Crystal  Space group  Case  experimental value  Functional  Remark  Result
ordered Al0.5In1.5SiS  C2  -  -  revTPSS  -  calculated E_gap 1.05 eV
ZrAg2In  P2/m  -  -  DFT (r2SCAN)  doubtful  N(E) within ~0.2 eV of EF 0.428 states/eV per atom; mean magnitude of the group velocity on the Fermi surface 5.694 10⁵ m/s; isotropic shear modulus μ (Hill approximation) 26.18 GPa; VRH-averaged elastic modulus E 71.82 GPa; direction-averaged Drude plasma frequency 4.823 eV; directionally averaged resistivity–mean free path product 15.07 10⁻¹⁶ Ω m²
C4Mo2SiZr  P3m1  +0.5% biaxial strain in the (10-10) plane  -  hybrid DFT (HSE06)  -  cell volume per atom 12.8 Å^3/atom
CoPd2Al3  P-3m1  -  -  DFT-PBEsol  -  longitudinal wave speed cL in a polycrystal 5.691 km s⁻¹; polycrystalline transverse sound velocity 2.541 km s⁻¹; Debye temperature (elastic) 360.9 K
ordered PdIn0.5Ga0.5Sn  P-4m2  -  -  hybrid DFT (HSE06)  -  N(E) within ~0.4 eV of EF 0.324 states/eV per atom; largest normal-mode wavenumber at the simulation cell's Brillouin-zone center 184.5 cm-1; enthalpy of mixing ΔH_mix from the F-43m end members PdInSn and PdGaSn 7.216 meV atom⁻¹
BaSr2S3  Immm  -  -  DFT (r2SCAN)  -  calculated Eg (direct) 2.188 eV
N5P3Pt4  R3  -  -  HISS  doubtful: it includes the strain energy of another functional's geometry  enthalpy of mixing ΔH_mix from the Pa-3 end members PtN2 and PtP2 42.44 meV atom⁻¹
Al2BGaN4  I-4  -  -  MS1  -  me* 0.45 m₀
HfS5SeTa2  P3m1  -  -  rVV10  -  cell volume per atom 21.3 Å^3/atom
ordered AgBTe0.5Se1.5  C2  -  -  SevenNet-l3i5 (machine-learned potential)  doubtful: the cell and its end members may not have kept one structure  enthalpy of mixing ΔH_mix from the I-42d end members AgBSe2 and AgBTe2 3.766 meV atom⁻¹
SrNiRuGe2  I-4m2  +1.5% biaxial strain in the (001) plane  -  DFT (r2SCAN)  -  strain perpendicular to the (001) plane -1.948 %
BaAgZn2Ga  Imm2  -  -  DFT-PBEsol  without LO-TO splitting  highest optical phonon frequency at Γ 177 cm-1
Al2Mn  P4/mmm  -  -  DFT-PBEsol  -  lowest optical-branch frequency at the BZ center (negative for an imaginary mode) 215.9 cm-1
TaCu2  P6/mmm  -  -  EAM (force field)  -  isotropic shear modulus μ (Hill approximation) 52.61 GPa; VRH-averaged elastic modulus E 140.0 GPa; elastic constant C11 205.2 GPa; elastic constant C12 91.18 GPa; elastic constant C13 87.53 GPa; elastic constant C33 315.6 GPa
F6FeRh  R-3  -  -  BLYP  -  magnetization M 0.62 μB/atom
GeSi7  Cm  on the lattice of SnSi7  -  hybrid DFT (HSE06)  -  calculated Eg (direct) 1.502 eV
S3SeWZr  P3m1  -  -  r2SCAN+rVV10  -  lowest optical-branch frequency at the BZ center (negative for an imaginary mode) 31.21 cm-1
NaLiClI  Cc  -  -  PET-OMat-S (machine-learned potential)  -  formation energy per atom -1.63 eV/atom
zinc orthosilicate phase III  -  -  Zn2SiO4 (willemite, R-3): band gap 5.4 eV  DD-PBE0  -  calculated Eg (direct) 6.300 eV
CdO6SeTi  P312  on the lattice of CdTiTeO6  -  GW (G₀W₀@r2SCAN)  -  calculated E_gap 2.95 eV
ordered Cs1.5Rb0.5S  P-4m2  at 0.5 GPa  -  DFT (LDA)  without LO-TO splitting  highest optical phonon frequency at Γ 206 cm-1
beta-arsenic(III) telluride  -  -3% uniaxial strain along [0001]  unstrained As2Te3 (R-3m): highest zone-centre phonon 198.3 cm⁻¹ (powder, 295 K, Raman scattering)  DFT (LDA)  without LO-TO splitting  highest optical phonon frequency at Γ 194 cm-1
PS3Sc4  Pm-3m  -  -  DFT-PBEsol  -  cell volume per atom 17.3 Å^3/atom
LaMo2O12Y5  P1  -  -  DFT-PBEsol  -  formation energy per atom -3.05 eV/atom